Within AM05, Al substituting for V in NbVO5 [Pnma] (1 in 4) (remark: doubtful: the moment doesn't fit the electron count, so bands are partly filled on this k-mesh) is found to have a calculated maximum bandgap in the neighbourhood of the Fermi energy of 1.870 eV and a calculated highest occupied to lowest unoccupied eigenvalue gap of 0.000 eV.
A substitutional Br impurity at the Se site (next to 2 Mo and 1 W) in a sheet of MoS<sub>2</sub>Se<sub>2</sub>W (site fraction 1/12) was studied in HSE06, where its calculated maximum bandgap in the neighbourhood of the Fermi energy equals 1.816 eV and its calculated highest occupied to lowest unoccupied eigenvalue gap equals 0.000 eV.
In the lab, undoped PbSe0.5Te0.5 (alloy, Fm-3m) shows a band gap of 0.3 eV (300 K, optical gap). Within PBEsol, a substitutional Al impurity at the Pb site (site 2 of 2) in Pb<sub>2</sub>SeTe [C2/m, monoclinic] (site fraction 1/18) is found to have a calculated maximum bandgap in the neighbourhood of the Fermi energy of 0.445 eV and a calculated highest occupied to lowest unoccupied eigenvalue gap of 0.000 eV.
Experiment gives ZnS0.2Se0.8 (P63mc) a band gap of 2.84 eV (nanostructure, UV-vis absorption edge). A substitutional Te impurity at the Se site in SSe<sub>4</sub>Zn<sub>5</sub> [I-4, tetragonal] (site fraction 1/16) was studied in PBEsol, where its calculated maximum bandgap in the neighbourhood of the Fermi energy equals 1.338 eV and its calculated highest occupied to lowest unoccupied eigenvalue gap equals 1.338 eV.
A sheet of InGa3Se4 was studied in LDA, where its calculated maximum bandgap in the neighbourhood of the Fermi energy equals 1.658 eV and its calculated highest occupied to lowest unoccupied eigenvalue gap equals 1.658 eV.
A substitutional Ga impurity at the Al site (site 2 of 4) in Al<sub>4</sub>As<sub>5</sub>In<sub>2</sub>Sb [P3m1, trigonal] (site fraction 1/16) was studied in HSE06, where its calculated maximum bandgap in the neighbourhood of the Fermi energy equals 1.036 eV and its calculated highest occupied to lowest unoccupied eigenvalue gap equals 1.036 eV.
Within r2SCAN+rVV10, BaHf<sub>2</sub>O<sub>6</sub>Pb [Amm2, orthorhombic] is found to have a calculated maximum bandgap in the neighbourhood of the Fermi energy of 4.199 eV and a calculated highest occupied to lowest unoccupied eigenvalue gap of 4.199 eV.
When undoped MgTiO3 (R-3) is measured, the band gap is 3.7 eV (298 K). A substitutional Pd impurity at the Ti site in LiNbO3-type magnesium titanate (site fraction 1/8) was studied in PBEsol, where its calculated maximum bandgap in the neighbourhood of the Fermi energy equals 1.730 eV and its calculated highest occupied to lowest unoccupied eigenvalue gap equals 1.730 eV.
A substitutional W impurity at the Mo site in MoO<sub>5</sub>Sr<sub>2</sub> [C2/m, monoclinic] (site fraction 1/4) was studied in HSE06, where its calculated maximum bandgap in the neighbourhood of the Fermi energy equals 3.866 eV and its calculated highest occupied to lowest unoccupied eigenvalue gap equals 3.866 eV.
Within r2SCAN+rVV10, a neutral Si-site vacancy in MnO<sub>5</sub>SiZn [P-1, triclinic] (32 atoms per supercell) (remark: not the ground state; doubtful) is found to have a calculated maximum bandgap in the neighbourhood of the Fermi energy of 0.630 eV and a calculated highest occupied to lowest unoccupied eigenvalue gap of 0.059 eV.
As measured, undoped MgMoO4 (C2/m) has a band gap of 4.97 eV (single crystal, optical absorption edge). Within EV93, Au substituting for Mg (site 2 of 2) in beta-MgMoO4 [C2/m] (1 in 4) (remark: doubtful) is found to have a calculated maximum bandgap in the neighbourhood of the Fermi energy of 1.644 eV.
A substitutional Cl impurity at the I site in AcIO<sub>2</sub>Sr [I4mm, tetragonal] (dopant: Cl, 11.1%) was studied in RS-DDH, where its calculated maximum bandgap in the neighbourhood of the Fermi energy equals 5.000 eV and its calculated highest occupied to lowest unoccupied eigenvalue gap equals 5.000 eV.